DFT results

DFT (r2SCAN) gives Pd9Ge2Te6 (space group Cm) a magnetic moment of 0.00 μB/atom.

DD-r2SCANH with spin-orbit coupling gives Li9Cu7Te8 (space group F-43m) a difference between the lowest direct and fundamental band gaps (E_dir − Eg) in DD-r2SCANH of 0.00 eV.

HSE06, as a correction to r2SCAN+rVV10 gives a (0001)-oriented FGa3O4 surface (space group P-3) a HSE06 ionisation potential (IP) of 10.13 eV and a HSE06 electron affinity of 5.30 eV.

the study of adsorption in HSE06 (starting from r2SCAN's structures) predicts that the (102) surface of ZnGaAlSiAs4 (space group P-421m) (slab: large) has a HSE06 ΔE_ads(H) of -0.20 eV.

hybrid DFT (HSE06) predicts that stannite-type CuInSe4Zn2 has a magnetic moment of 0.00 μB/atom.

DFT (r2SCAN) gives a (112)-oriented Ge2Ir2Yb surface (space group P4/nmm) a surface formation energy of 1.37 J/m².

hybrid DFT (HSE06) gives Mg4O9Sb2 (space group P-3c1) (carriers: electrons) an effective mass m* of electrons along the axis of smallest mass from the HSE06 hybrid functional of 0.36 m0, a HSE06 electron effective mass along the heaviest direction of 0.40 m0, an assured HSE06 electron DOS effective mass of 0.36 m0, an electron complexity factor (HSE06) of 1, an assured electron complexity factor (HSE06) of 1 and a minimum vertical separation between the two lowest conduction bands near the CBM (HSE06) of 0.64 eV.

DFT (r2SCAN) predicts that rock-salt ScP (space group Fm-3m) has a ΔEf of -1.69 eV atom⁻¹. Experiment gives ScP (Fm-3m) a formation enthalpy of -343 kJ/mol (298 K, Knudsen effusion at 1767-2209 K).

DFT (r2SCAN) gives CaP2Si (space group Fdd2) a magnetic moment of 0.00 μB/atom.

DFT (r2SCAN) predicts that CuGe64 (space group R-3m) has a volumetric mass density of 5.29 g cm⁻³, an energy relative to competing phases of 32 meV atom⁻¹, an E_coh of 3.85 eV atom⁻¹ and a N(EF) of 0.10 per eV per atom.

r2SCAN+rVV10 predicts that In2KSe4Tl (space group P4/mcc) has a ΔEf of -0.89 eV atom⁻¹.

DFT (r2SCAN) gives Ba2NbO6Zr (space group P-3) a theoretical band gap Eg of 0.78 eV.

DFT (PBEsol) gives C4Ta3V (space group Pm-3m) an elastic shear modulus of 229 GPa and an E of 559 GPa.

DFT (r2SCAN) predicts that EuErRuH6 (space group F-43m) has a ΔEf of -0.60 eV atom⁻¹.

DFT (r2SCAN) predicts that the (011) surface of Rh2PtGe3 (space group Pnma) has a surface formation energy of 1.37 J/m².

DFT (r2SCAN) gives GaO8P2RbSr (space group C222) a mean atomic volume of 18.2 Å³/atom.

r2SCAN+rVV10 predicts that IrMgSr (space group P4/nmm) has a bulk modulus B0 of 59 GPa.

DFT (PBEsol) gives the (190) surface of Pt3BiSb2 (space group Cmcm) a workfunction of 4.57 eV.

DFT (PBEsol) gives MgGeO3 (space group C2/m) a ΔEf of -2.19 eV atom⁻¹. Experiment gives MgGeO3 (phase not stated) a formation enthalpy of -1208.3 kJ/mol (298 K).

DFT (r2SCAN) predicts that AsO3Rb2Tl (space group P213) (remark: with spin-orbit coupling) has an energy relative to competing phases of 41 meV atom⁻¹.

r2SCAN+rVV10 predicts that BrCs2PrTe2 (space group P-3m1) has a me* of 0.68 m0.

DFT (r2SCAN) predicts that a (10-11)-oriented C5Mo6 surface (space group P63/mmc) has a workfunction of 4.98 eV.

HSE06+D3 predicts that AsB3P2 (space group Cc) has a magnetic moment of 0.00 μB/atom.

r2SCAN+rVV10 predicts that the (20-1) surface of GaAlTe2 (space group Cm) has a surface formation energy of 0.12 J/m².

DFT (r2SCAN) predicts that the (21-31) surface of K6BaTh6F30 (space group R-3) has a surface formation energy of 0.64 J/m².

DFT (r2SCAN) predicts that a (10-17)-oriented CsScTe2 surface (space group R-3m) has a surface formation energy of 0.27 J/m².

DFT (r2SCAN) predicts that Al9CuHf2 (space group P4/mmm) has an elastic shear modulus of 48 GPa and an E of 126 GPa.

DFT (r2SCAN) gives Hf2NNaS2 (space group P-3m1) an elastic shear modulus of 65 GPa and an E of 162 GPa.

r2SCAN+rVV10 predicts that the (111) surface of AcSCl (space group F-43m) (remark: may be polar) has a surface formation energy of 0.68 J/m².

DFT (PBEsol) predicts that Ag2HgSnTe4 (space group P-42m) has a volumetric mass density of 6.59 g cm⁻³, an energy relative to competing phases of 48 meV atom⁻¹ and a N(EF) of 0.16 per eV per atom.

derived from HSE06, and from the study of doping limits (r2SCAN, against HSE06's band edges) gives Ga10Ge3P16Zn3 (space group P-43n) an energy difference between the n-type and p-type doping limits of 1.15 eV.

r2SCAN+rVV10 predicts that BaCuGeO (space group P4/nmm) has a mean atomic volume of 21.6 Å³/atom.